Simulation summary

When Ni3Fe (C2/m) (+0.5% biaxial strain in the (001) plane) is calculated with PBE, the volume per atom is 11 Å^3/atom. In the lab, unstrained Ni3Fe (Pm-3m) shows a volume of 11.14 Å³/atom (diffraction).

When Ga4PAsSb2 (Pm) is calculated with SevenNet-l3i5 (machine-learned potential), the volume per atom is 26 Å^3/atom.

When CaRu2TiO6 (R32) is calculated with MACE-MPA-0 (machine-learned potential), the E_form is -1.8 eV/atom.

We ran PBEsol on ordered Zr0.75Ti0.25PtSi (Pm) (under biaxial strain of +1% in the (001) plane) and found that its energy difference ΔE with respect to the unstrained lattice is 3.462 meV/atom and its average of the two in-plane principal stresses (tension taken as positive) is 3.489 GPa.

When PSbSiZn (R3m) (constrained to the ZnSiPBi lattice) is calculated with PBE+SOC, the theoretical band gap is 0.0 eV.

We ran MACE-MPA-0+D3(BJ) (machine-learned potential) on Sn5O6 (P21/c) (+2% uniaxial strain along [001]) and found that its volume per atom is 18 Å^3/atom.

We ran PBEsol on NiAl3 (nickel trialuminide) (P-6m2) and found that its volume per atom is 14 Å^3/atom.

We ran HSE06+D3(BJ) on delafossite CuLaO2 (R-3m) (under biaxial strain of -1.5% in the (0001) plane) (remark: doubtful: the step to a band edge, which was taken from another method's bands, may not hold here) and found that its theoretical Eg^dir is 4.250 eV.

We ran vdW-DF on C3HfNbTa (P3m1) (remark: doubtful: it includes the strain energy of another functional's geometry) and found that its E_form is -0.8 eV/atom.

We ran PBEsol on R8 germanium (R-3) and found that its C33 is 106.0 GPa, its C44 is 45.32 GPa, its Poisson's ratio (Voigt–Reuss–Hill average) is 0.222, its calculated Vickers hardness (empirical relation) is 6.619 GPa, its isotropic aggregate VP is 4.567 km s⁻¹ and its transverse wave speed cT in a polycrystalline solid is 2.730 km s⁻¹. In the lab, Ge (Fd-3m) shows a Poisson's ratio of 0.28, a microindentation hardness of 7.644 GPa, a longitudinal speed of sound of 5400 m/s, or 5.4 km/s (low frequency) and a transverse speed of sound of 3.26 km/s.

We ran PET-MAD-S 1.6 (machine-learned potential) on Cd5S2SeTe2 (R3m) (remark: without LO-TO splitting) and found that its top zone-centre optical mode is 280 cm^-1.

We ran PBEsol0 on NaCl-type barium sulphide (under an applied pressure of 0.5 GPa) and found that its theoretical band gap is 3.9 eV. In experiments on BaS (NaCl structure, Fm-3m) at ambient pressure, the band gap is 3.81 eV (2 K, indirect, X-Gamma).

When ordered PtPdGe0.5Si1.5 (Pm) is calculated with rev-vdW-DF2, the density of states N(E) averaged over approximately EF ± 0.2 eV is 0.267 states/eV per atom.

When ordered W0.5Mo0.5N (Imm2) (under biaxial strain of -0.8% in the (010) plane) is calculated with AM05, the theoretical band gap is 0.0 eV.

When ordered InP0.6As0.4 (I-4m2) (uniaxially strained by +1% along [100]) is calculated with PBE, the volume per atom is 28 Å^3/atom.

When ordered Sr0.5Ca0.5RuO3 (Imm2) (uniaxially strained by +0.75% along [100]) is calculated with r2SCAN, the a-axis lattice constant is 5.538 Å, the cell length b is 7.733 Å, the c lattice constant is 5.555 Å, the mass density is 5.944 g/cc, the mean NN distance is 2.065 Å and the shortest bond length from Ru to its first coordination sphere is 1.973 Å.

We ran r2SCAN on hcp iridium (P63/mmc) and found that its volume per atom is 14 Å^3/atom. When Ir (Fm-3m) is measured, the volume is 14.15 Å³/atom (diffraction).

We ran PBEsol on ordered Cd0.5Mg0.5Te (P3m1) (under biaxial strain of -1.6% in the (0001) plane) and found that its static dielectric constant κ is 9.

We ran PBE on Heusler MnNi2Si and found that its net magnetic moment μ is 0.9 Bohr magnetons per atom.

When BeSeTeZn (Pmm2) is calculated with PBE+D3(BJ), the volume per atom is 22 Å^3/atom.

When zinc-blende GaSb (F-43m) (+3% uniaxial strain along [001]) is calculated with PBEsol, the energy difference ΔE with respect to the unstrained lattice is 4.403 meV/atom and the uniaxial stress σ (positive in tension) is 1.784 GPa.

We ran mBJ on ordered Sc0.25Ga0.75N (Pm) and found that its direction-averaged hole mass mh (harmonic mean) is 0.687 m₀.

We ran PBE on Cu2PS2Sc (I4/mmm) and found that its minimum optical phonon frequency ω_min at the Γ point (imaginary modes negative) is 41.54 cm^-1.

When GaAl2 (I4/mmm) (at 5 GPa) is calculated with PBE (remark: without LO-TO splitting), the top zone-centre optical mode is 307 cm^-1.